PBEsol gives the (11-20) surface of trigonal WSiC₂ (space group P3m1, #156) (6.2 Å slab) an ionization energy of 4.64 eV.
PBEsol gives the (001) surface of anatase HfO₂ (space group I4₁/amd, #141) (5.2 Å slab) an ionization energy of 5.92 eV.
When GeS (orthorhombic (GeS-type, Pnma)) is measured, the ionisation energy is 5.7 eV (photoemission). r2SCAN+rVV10 predicts that a two-dimensional (2D) nanosheet of orthorhombic GeS (space group Pnma, #62) (1L) has an ionization energy of 5.16 eV.
PBE+D4 predicts that a two-dimensional (2D) nanosheet of rhombohedral CdCl₂ (space group R-3m, #166) (4-layer) has an ionization energy of 8.04 eV.